{"compound": "Co₆GeIn₃Rh₂Ti₄", "space_group": "R3̄m", "method": "r2SCAN meta-GGA", "bulk modulus K [GPa]": 152}
{"compound": "CoO₂", "space_group": "Pnnm", "method": "r²SCAN+U+rVV10", "volume per atom [Å³ per atom]": 8.3, "experiment": "CoO2 (Cm): volume = 10.12 Å³/atom (diffraction)"}
{"compound": "CsKTe", "space_group": "P6₃", "method": "SCAN", "magnetic moment per atom [μB per atom]": 0.00}
{"compound": "IrNaNdO₆Pb", "space_group": "P2₁", "method": "r2SCAN meta-GGA", "remark": "4f moments left out", "magnetic moment per atom [μB per atom]": 0.00}
{"compound": "Co₃O₁₂RuSr₄", "space_group": "I4₁/a", "method": "r²SCAN+U", "enthalpy of formation [eV/atom]": -2.01}
{"compound": "ordered Mg₀.₂Zn₀.₈Te₀.₈Se₀.₂", "space_group": "R3m", "method": "HSE06+D3", "calculated minimum direct energy gap [eV]": 2.44, "crystal density [g/cm³]": 5.35, "signed distance to the hull of all other phases (positive above) [meV atom⁻¹]": 30}
{"compound": "Sc₆Si", "space_group": "R3̄", "method": "r2SCAN meta-GGA", "highest magnetic moment on any atom [Bohr magnetons]": 0.18, "magnetic polarization J [T]": 0.00, "abs(P(EF)) [%]": 0.00, "energy by which FM order is favored over the best competing order [meV per magnetic atom]": -25.5}
{"compound": "LiNbO3-type MnO₃Sn", "method": "r²SCAN+U", "volume per atom [Å³ per atom]": 11.8, "experiment": "MnO3Sn (R-3): volume = 12.02 Å³/atom (diffraction)"}
{"compound": "CuHgO₂", "space_group": "I4₁/a", "method": "r2SCAN meta-GGA", "energy of the lowest non-altermagnetic order relative to the lowest altermagnetic order [meV per magnetic atom]": 5.8, "average AM spin splitting [eV]": 0.083, "maximum altermagnetic splitting ΔE_max [eV]": 0.31}
{"compound": "(111) Fe₂Ir₄ScZn surface", "space_group": "P4/mmm", "method": "r2SCAN meta-GGA", "electron work function [eV]": 4.33}
{"compound": "Ca3Pm3Tl2ON", "space_group": "R3m", "system": "(0001) surface", "method": "r²SCAN+rVV10", "surface energy [J/m²]": 1.22}
{"compound": "tetragonal BiLaOS₂", "method": "HSE06 hybrid DFT", "calculated minimum direct energy gap [eV]": 1.24, "experiment": "band gap = 1.1 eV (layered BiS2-type, ceramic, 300 K, ultraviolet photoemission)"}
{"compound": "MnSc2HfSe6", "space_group": "R3", "method": "r²SCAN+rVV10", "highest magnetic moment on any atom [Bohr magnetons]": 4.33, "energy by which FM order is favored over the best competing order [meV per magnetic atom]": -17}
{"compound": "MnMoP", "space_group": "Pnma", "method": "r2SCAN meta-GGA", "crystal density [g/cm³]": 7.92, "signed distance to the hull of all other phases (positive above) [meV atom⁻¹]": 9, "cohesive energy [eV/atom]": 4.59, "density of states at the Fermi level [per eV per atom]": 0.45}
{"compound": "(110) AlO₄Sb surface", "space_group": "P4̄2₁m", "method": "r²SCAN+rVV10", "ionisation energy [eV]": 7.96}
{"compound": "FeIn4Si5", "space_group": "P3m1", "method": "r2SCAN meta-GGA", "remark": "the magnetic order is undecided", "highest magnetic moment on any atom [Bohr magnetons]": 0.74, "magnetic polarization J [T]": 0.00, "abs(P(EF)) [%]": 1}
{"compound": "O₁₈Sc₆Sr₇Ti", "space_group": "R3̄", "method": "r2SCAN meta-GGA", "enthalpy of formation [eV/atom]": -3.44}
{"compound": "NiO₅Sc₂", "space_group": "P2₁/m", "method": "r²SCAN+U", "enthalpy of formation [eV/atom]": -2.51}
{"compound": "BN₅Si₃", "space_group": "P6̄", "method": "r2SCAN meta-GGA", "enthalpy of formation [eV/atom]": -1.17}
{"compound": "IrO₆Sn₂", "space_group": "Pnnm", "method": "r²SCAN+rVV10", "crystal density [g/cm³]": 8.36, "signed distance to the hull of all other phases (positive above) [meV atom⁻¹]": 66, "cohesive energy [eV/atom]": 5.08, "density of states at the Fermi level [per eV per atom]": 0.09}
{"compound": "C₂CrHfMg₂N₂", "space_group": "P6₃/mmc", "method": "r2SCAN meta-GGA", "enthalpy of formation [eV/atom]": -0.74}
{"compound": "LiBaNi2Al4O11", "space_group": "R-3m", "method": "r2SCAN meta-GGA", "crystal density [g/cm³]": 4.87, "cohesive energy [eV/atom]": 5.63}
{"compound": "Ba2GeTe2Se2", "space_group": "Pnma", "method": "r²SCAN+rVV10", "calculated electronic band gap [eV]": 1.24}
{"compound": "O₄PbTi", "space_group": "P2/c", "method": "r²SCAN+rVV10", "crystal density [g/cm³]": 7.52, "signed distance to the hull of all other phases (positive above) [meV atom⁻¹]": 3, "cohesive energy [eV/atom]": 5.44}
{"compound": "GaO₄Ru", "space_group": "P4̄2₁m", "method": "HSE06 hybrid DFT", "highest magnetic moment on any atom [Bohr magnetons]": 1.53, "magnetic polarization J [T]": 0.00, "energy by which FM order is favored over the best competing order [meV per magnetic atom]": -86}
{"compound": "Ag₂₂Cd₁₄S₉Zn₈", "space_group": "P4̄m2", "method": "r²SCAN+rVV10", "enthalpy of formation [eV/atom]": -0.33}
{"compound": "Cu4SiO6", "space_group": "I-42d", "method": "r²SCAN+U", "maximum altermagnetic splitting ΔE_max [eV]": 0.78, "average AM spin splitting [eV]": 0.174, "energy of the lowest non-altermagnetic order relative to the lowest altermagnetic order [meV per magnetic atom]": -2.8}
{"compound": "GaNb₂V", "space_group": "P4₂/mmc", "method": "r2SCAN meta-GGA", "magnetic moment per atom [μB per atom]": 0.00}
{"compound": "T′-CuLa₂O₄", "space_group": "I4/mmm", "method": "r²SCAN+U", "spin-spiral stabilization energy relative to the most stable collinear configuration [meV per magnetic atom]": 0.0, "fractional lowering of the spin-twist energy by competing exchange [%]": 100, "deviation from collinearity of the nearest mutually rotated spins in the spin spiral [deg]": 0.00, "twist rate of the spin spiral [° per nm]": 0}
{"compound": "O₄OsY", "space_group": "P2/c", "method": "HSE06 hybrid DFT", "calculated electronic band gap [eV]": 2.53}
{"compound": "Mg₃MnO₅V", "space_group": "Cm", "method": "r²SCAN+U", "enthalpy of formation [eV/atom]": -2.64}
{"compound": "GeMo₂O₈", "space_group": "C2/m", "system": "spin polarization neglected", "method": "r²SCAN+U", "enthalpy of formation [eV/atom]": -1.84}